According to DFT (PBE), TmCuSi [P6₃/mmc] has a theoretical density of 8.02 g/cc, an energy relative to competing phases of -47 meV/atom and a density of states at the Fermi level of 0.37 per eV per atom. According to DFT (PBEsol), ordered K₀.₅Na₀.₅F [Fd3̄m] has a total magnetic moment per atom of 0.00 μB/atom. At the r2SCAN+rVV10 level, K2CuPdCl6 [P21/m] shows an energy relative to competing phases of 45 meV/atom. At the r2SCAN+U level, LiMn₂F₆ [C2] shows a maximum local magnetic moment of 4.19 μB, a magnetization of 0.00 T and a lowest energy among non-FM spin configurations, referenced to FM of -6 meV per magnetic atom. At the r2SCAN meta-GGA level, EuAlO(BO₃) [P6̄] shows a volume of 11.3 Å³ per atom. According to r2SCAN meta-GGA, NaSnF₃ [P6₃mc] has a volume of 17.7 Å³ per atom. According to r2SCAN+rVV10 with independent particles and HSE06's gap, LuWN₃ [R3c] (gap: HSE06, wavelength: 589, thickness: 500) has an ε∞ (IPA) of 10.15. According to DFT (PBE), spinel CdAl₂S₄ has a total magnetic moment per atom of 0.00 μB/atom. At the r2SCAN meta-GGA level, CaSnF₆ [Cmcm] shows a heat of formation of -3.28 eV/atom. According to r2SCAN meta-GGA, LaNi4Cu [P6/mmm] (remark: the magnetic order is undecided) has a total magnetic moment per atom of 0.17 μB/atom. At the BEEF-vdW level, Ca2Zr3O8 [Pm] (compare: mixture) shows a formation energy calculated with the BEEF-vdW functional of -3.335 eV/atom, a BEEF-vdW ensemble standard deviation of the formation energy of 0.315 eV/atom, an uncertainty in the energy above the competing-phase mixture of 6 meV/atom and an ensemble fraction with E < E(competing-phase mixture) of 0.0 %. At the DFT (PBE) level, MoCrCo₂B₆ [Amm2] (spin-paired calculation) shows a modulus of rigidity (G) of 171 GPa and a Young's modulus of 431 GPa. At the r2SCAN meta-GGA level, chalcocyanite (CuSO₄) shows a volume of 11.3 Å³ per atom. In experiments on CuSO4 (Pnma), the volume is 11.36 Å³/atom (diffraction). At the DFT (PBE) level, Mo3Co3As2P [P-62m] shows a theoretical density of 9.13 g/cc, an energy relative to competing phases of 37 meV/atom, a cohesive energy per atom of 5.14 eV/atom and a density of states at the Fermi level of 0.76 per eV per atom. At the r2SCAN meta-GGA level, BaAlGe [P6̄m2] shows a heat of formation of -0.57 eV/atom. At the r2SCAN meta-GGA level, GdNiB4 [Cmmm] shows a maximum local magnetic moment of 6.94 μB, a magnetization of 1.40 T, a Fermi-level spin polarization magnitude of 13 % and a lowest energy among non-FM spin configurations, referenced to FM of 1 meV per magnetic atom. At the PBE against the same structure level, ZnAl2Se4 [Amm2] (compare: structure) shows a PBE energy above the lower-lying structure in the trial's report of 43 meV/atom. According to r2SCAN+D4, Zn2Se2·5H2O [C2] has a total magnetic moment per atom of 0.00 μB/atom. At the r2SCAN meta-GGA level, pseudo-scheelite TlTcO₄ shows a theoretical density of 5.82 g/cc, an energy relative to competing phases of 6 meV/atom and a cohesive energy per atom of 4.75 eV/atom. At the DFT (PBE) level, PbF₂ [Fm3̄m] shows a heat of formation of -2.37 eV/atom. Experimentally, it has a formation enthalpy of -161.6 kcal/mol, or -2.336 eV/atom (β, 298 K). At the DFT (PBE) level, V₁₃Ga₃ [Fm3̄] shows a total magnetic moment per atom of 0.00 μB/atom. According to HSE06 hybrid DFT, ZrCuSiAs-type LaZnAsO has a theoretical bandgap energy of 1.31 eV. In the lab, it shows a band gap of 1.5 eV (tetragonal ZrCuSiAs-type, quoted from earlier work). According to DFT (PBE), Ta₄VO₄ [Cmmm] has a theoretical density of 12.47 g/cc, an energy relative to competing phases of 125 meV/atom, a cohesive energy per atom of 7.26 eV/atom and a density of states at the Fermi level of 0.39 per eV per atom. At the r2SCAN meta-GGA level, LuHf₂TaO₈ [P1] shows a theoretical bandgap energy of 4.14 eV. According to HSE06 hybrid DFT, CsAu [P2₁3] has a theoretical min. direct gap of 2.62 eV. According to DFT (PBE), CsLaTe₂ [P6₃/mmc] has a heat of formation of -1.50 eV/atom. According to r2SCAN meta-GGA, CaEu4Cl4F6 [I4/mmm] (remark: the magnetic order is undecided) has a maximum local magnetic moment of 6.76 μB, a magnetization of 1.20 T and a lowest energy among non-FM spin configurations, referenced to FM of 0.0 meV per magnetic atom. At the r2SCAN, harmonic level, β-BaCu₂S₂ (element: Cu) shows a lowest Γ-point optical phonon frequency (r2SCAN, negative if imaginary) of 73 1/cm, a largest vibrational wavenumber at the Brillouin-zone centre (r2SCAN, LO shift omitted) of 296 1/cm, a DFT (r2SCAN) frequency of the lowest-lying period-doubling lattice mode (imaginary taken as negative) of 50 1/cm, a largest imaginary phonon frequency (r2SCAN, given as negative, 0 if none) of 0 1/cm, a maximum phonon wavenumber at the r2SCAN level of 296 1/cm and a first moment of the normalized r2SCAN phonon density of states of 142 1/cm. According to r2SCAN meta-GGA, Lu4Cu6S9 [P-1] has a theoretical density of 6.39 g/cc, an energy relative to competing phases of 17 meV/atom and a cohesive energy per atom of 4.87 eV/atom. At the r2SCAN+rVV10 level, Sr2(ClO4)4·5H2O [C2] shows a theoretical density of 2.77 g/cc, an energy relative to competing phases of 61 meV/atom and a cohesive energy per atom of 3.39 eV/atom. At the r2SCAN+rVV10 level, LaPdSb [P6₃/mmc] shows a total magnetic moment per atom of 0.00 μB/atom. At the r2SCAN meta-GGA level, BaPuO3 [Pm-3m] shows a heat of formation of -3.29 eV/atom. As measured, BaPuO3 (Pnma) has a formation enthalpy of -1661 kJ/mol (a second-law value, by Knudsen-cell mass spectrometry).